Computed values

r²SCAN run on Pd5Si3 (space group Cmmm) finished: formation energy per atom = -0.4 eV/atom
PBEsol run on CdAl2O4 (space group P-42m), using the CdGa2O4 cell parameters finished: elastic modulus C33 = 141.7 GPa, elastic modulus C44 = 39.66 GPa, Hill-averaged Poisson ratio = 0.289, aggregate compressional wave velocity V_P = 6.017 km s⁻¹, polycrystalline transverse sound velocity = 3.280 km s⁻¹, Debye temperature Θ_D from the average sound velocity = 451.1 K
GAM run on MgCd5Se2Te4 (space group P3m1) finished: computed bandgap energy = 0.4 eV
r²SCAN run on HfTaV2O6 (space group R3) finished: cell length a = 5.171 Å, length of lattice vector c = 14.69 Å, mass per unit volume = 8.161 g/cm³, average distance from each atom to its closest neighbor = 2.046 Å, shortest V–neighbor distance in the first coordination shell = 2.092 Å, maximum distance from V to its first-shell neighbors = 2.139 Å
PBEsol run on CoPt4 (space group R-3m), parallel magnetic moments finished: net spin moment = 0.5 μ_B/atom
r²SCAN run on Hf6CoSe2 (space group P-62m), +1.6% uniaxial strain along [1-100] finished: near-Fermi-level density of states (DOS, window half-width ≈ 0.2 eV) = 0.484 states/eV per atom, E_strain = 2.298 meV atom⁻¹, uniaxial stress (tension positive) = 2.566 GPa
SevenNet-l3i5 (machine-learned potential) run on LaTeO (space group Cmce) finished: cell volume per atom = 24 Å3/atom
PBEsol run on TaAs (space group P-62m) finished: near-Fermi-level density of states (DOS, window half-width ≈ 0.2 eV) = 0.442 states/eV per atom
PBEsol+DMFT run on Fe2Pt5Zn (space group I4/mmm) finished: computed bandgap energy = 0.0 eV
HSE06 run on AgPb2As3 (space group Cc), using the AgGe2As3 cell parameters finished: computed bandgap energy = 0.0 eV
PBEsol+DMFT run on NiCo2 (space group Fd-3m) finished: largest lasting magnetic moment of any d shell in the paramagnetic regime = 0.937 μ_B, max. d-shell μ_inst = 1.619 μ_B, m*/m_band = 2.648
r²SCAN run on TcCuF6 (space group R-3), -1.5% biaxial strain parallel to (0001) finished: ε_⊥ (normal to the (0001) plane) = 1.252 %
r2SCAN+SOC run on Pd2Ni3In2 (space group C2/m), shear strain of +4.5% between the [100] and [010] directions finished: near-Fermi-level density of states (DOS, window half-width ≈ 0.2 eV) = 0.675 states/eV per atom
HSEsol run on AuZn5 (space group F-43m) (remark: doubtful: it includes the strain energy of another functional's geometry) finished: relative total energy (Cmmm phase taken as zero) = 62.87 meV atom⁻¹
r²SCAN run on RbCrVCl6 (space group P-31c) finished: mass per unit volume = 2.636 g/cm³, average distance from each atom to its closest neighbor = 2.486 Å, cell length a = 6.271 Å, length of lattice vector c = 14.84 Å
SOGGA run on TiNb2WCo2 (space group I4mm) finished: near-Fermi-level density of states (DOS, window half-width ≈ 0.4 eV) = 1.117 states/eV per atom
PET-MAD-S 1.6 (machine-learned potential) run on CsCuSe (space group P6_3/mmc) finished: shear modulus (VRH average) = 21.77 GPa, polycrystalline Young's modulus (Hill) = 53.91 GPa, elastic modulus C11 = 78.63 GPa, elastic modulus C12 = 26.40 GPa, elastic modulus C13 = 13.01 GPa, elastic modulus C33 = 55.30 GPa
r²SCAN run on vacancy-ordered double perovskite Rb2SeBr6, uniaxial strain ∥ [111]: +1.2% finished: cell volume per atom = 34 Å3/atom
r2SCANh run on K4Pt2Te3Se (space group Cm) finished: computed bandgap energy = 1.6 eV
rVV10 run on Mn2Fe3Tl4 (space group P-3m1), at 12 GPa finished: cell volume per atom = 16 Å3/atom
r²SCAN run on TiB (space group I4_1/amd) finished: cell volume per atom = 11 Å3/atom [observed: TiB (Pnma): volume = 10.67 Å³/atom (diffraction)]
r²SCAN run on Ga2BNP2 (space group Cm) finished: hole effective mass (harmonic mean over directions) = 0.290 m_0
r²SCAN run on hcp Hf (space group P6_3/mmc) (remark: doubtful) finished: mean magnitude of the group velocity on the Fermi surface = 4.286 10⁵ m/s
rVV10 run on CoPdGeSi3 (space group R3m) finished: computed bandgap energy = 0.0 eV
PBEsol run on orthorhombic NiGe (space group Pnma), uniaxial [001] strain of -1.5%, laterally clamped finished: computed bandgap energy = 0.0 eV
PET-OMAD-S (machine-learned potential) run on In5AlP4Sb2 (space group Pm) finished: frequency of the lowest Γ-point optical mode (negative values denote imaginary frequencies) = 30.66 1/cm
PBEsol+SOC run on GdNb2Al4 (space group I4/mmm) finished: near-Fermi-level density of states (DOS, window half-width ≈ 0.2 eV) = 0.670 states/eV per atom, maximum atom-resolved spin moment = 6.822 μ_B, magnitude of the largest atomic orbital magnetic moment = 0.029 μ_B
r²SCAN run on La4FeCuCo2Ge8 (space group Cm) finished: cell length a = 8.667 Å, cell parameter along the b axis = 8.487 Å, length of lattice vector c = 8.745 Å, mass per unit volume = 7.322 g/cm³, average distance from each atom to its closest neighbor = 2.557 Å, lattice parameter β (conventional cell) = 104.3 deg
r²SCAN run on Cs2YScSe4 (space group P-3m1), biaxially strained by +3.6% in the (11-20) plane, cell otherwise fixed finished: E_strain = 21.68 meV atom⁻¹, mean in-plane stress (negative in compression) = 2.948 GPa
rVV10 run on C4H12Br4FeP (space group F-43m), at 1 GPa finished: computed bandgap energy = 0.9 eV
r²SCAN run on BaPr2Sc2O7 (space group I4/mmm) finished: net spin moment = 0.3 μ_B/atom
PBEsol run on V5Mo3 (space group P4/mmm), uniaxial strain ∥ [001]: +1.2% finished: near-Fermi-level density of states (DOS, window half-width ≈ 0.2 eV) = 1.028 states/eV per atom, E_strain = 1.556 meV atom⁻¹, uniaxial stress (tension positive) = 2.897 GPa